First-principles data

When indium substituting for silver in Ba4Rh2Ag (I-42d) (1 of 4 replaced) is calculated with r2SCAN, the a is 9.898 angstrom, the unit-cell edge length c is 9.507 angstrom, the mean distance between the dopant and its 8 nearest neighbours is 3.533 angstrom and the atomic volume change ΔΩ/Ω_0 is 1.184 %.
We ran BEEF-vdW on In3GaAs4 (Pmm2) and found that its theoretical electronic gap between occupied and empty levels is 0.043 eV.
When the (110) facet of zinc oxide (ZnO) (I4cm) (thickness t = 9.0 Å) is calculated with r²SCAN+rVV10, the theoretical minimum direct energy gap is 1.738 eV. In the lab, bulk ZnO (P63mc) shows a band gap of 3.2 eV (bulk).
We ran mBEEF on a (10-10)-oriented Mg2HfPt3 surface (P-3m1) (thickness t = 11.8 Å) (remark: doubtful: it includes the strain energy of another functional's geometry) and found that its surface formation energy is 1.65 J/m2.
We ran HSE06 on a (110)-oriented Ag3Cu2 surface (P4mm) (thickness t = 4.0 Å) (remark: doubtful) and found that its work function φ is 4.42 eV.
We ran r²SCAN+D4 on the neutral rubidium vacancy (next to 4 Cu, 4 S and 1 Te) in Rb2Cu2STe (Amm2) (36-atom simulation cell, with respect to the elemental phases) (remark: doubtful: it includes the strain energy of another functional's geometry) and found that its formation enthalpy is 2.75 eV.
We ran LAK on cobalt substituting for germanium in α-PbO2-type germania (1 of 8 replaced) (remark: doubtful: it includes the strain energy of another functional's geometry) and found that its ΔE_sub is 2.78 eV.
We ran PBEsol on Ti2PtAl3 (P63/mmc) and found that its net spin moment is 0.04 μB/atom.
We ran HSE06+D3(BJ) on the neutral gallium vacancy (site 7 of 8) in Ga8Te4SeS3 (Pm) (periodic cell with 32 atoms) and found that its theoretical electronic gap between occupied and empty levels is 0.000 eV.
We ran PBEsol on a (100)-oriented In3Se2 surface (Fdd2) (thickness t = 9.1 Å) and found that its surface formation energy is 0.36 J/m2.
We ran PET-OMat-S (machine-learned potential) on a (100)-oriented BaCuGe3 surface (I4mm) (thickness t = 9.0 Å) and found that its surface formation energy is 0.55 J/m2.
When Zr2Ir (I4/mcm) is calculated with r2SCAN, the a is 6.504 angstrom and the unit-cell edge length c is 5.786 angstrom. In experiments on Zr2Ir (I4/mcm), a = 6.51 Å (polycrystal, powder X-ray diffraction).
When a (010)-oriented CsThS2F surface (P21/m) (thickness t = 4.2 Å) is calculated with HSE12, the theoretical minimum direct energy gap is 3.972 eV.
We ran r2SCAN on rhodium substituting for ruthenium in Ba3Ru2ZnO9 (P-3m1) (1 of 4 replaced) and found that its DOS near E_F (about ±0.4 eV) is 0.625 states/eV per atom.
We ran PBEsol on the neutral iridium vacancy (4-fold site) in Mg2Ir5CoB2 (P4/mbm) (40-atom simulation cell, with respect to the elemental phases) and found that its formation enthalpy is 2.07 eV.
We ran LDA on a (10-10)-oriented UPtAl surface (P-62m) (thickness t = 11.9 Å) and found that its DOS near E_F (about ±0.2 eV) is 2.319 states/eV per atom, its degree of spin polarisation around E_F is 67.36 % and its maximum atom-resolved spin moment is 2.154 μB.
We ran r²SCAN+D3(BJ) on a sheet of zirconium ditelluride (ZrTe2) (P63mc) (1L nanosheet) and found that its energy of cleavage is 0.34 J/m2.
We ran r2SCAN on the (11-20) surface of Mo2CSi (P-6m2) (7.4 Å film) and found that its DOS near E_F (about ±0.2 eV) is 0.536 states/eV per atom.
We ran HSE06 on the (010) surface of LaPtGeSi (P21/m) (13.0 Å film) (remark: doubtful: it includes the strain energy of another functional's geometry) and found that its surface formation energy is 1.19 J/m2.
We ran r2SCAN on IrCuS3 (C2/m) and found that its mean bond length at the S site for 3-fold coordination is 2.313 angstrom.
We ran MACE-MPA-0 (machine-learned potential) on CaRhPtGa2 (P4/nmm) and found that its lowest Γ-point phonon frequency excluding acoustic modes (imaginary reported as negative) is 41.62 cm^-1.
We ran r2SCAN on palladium substituting for cadmium in wurtzite cadmium selenide (P63mc) (1 of 18 replaced) and found that its a is 4.335 angstrom, its unit-cell edge length c is 7.028 angstrom, its mean distance between the dopant and its 4 nearest neighbours is 2.534 angstrom and its atomic volume change ΔΩ/Ω_0 is -0.947 %.
We ran HSE06 on a neutral S-on-Se antisite in Ag2TeS2Se (Cc) (48-atom cell) and found that its theoretical maximum bandgap in the neighbourhood of the Fermi energy is 2.242 eV and its theoretical electronic gap between occupied and empty levels is 2.242 eV.
We ran HSE06 on the (11-20) surface of Mg4IrPdIn2 (P-6m2) (4.6 Å film) (remark: doubtful: it includes the strain energy of another functional's geometry) and found that its surface formation energy is 0.89 J/m2.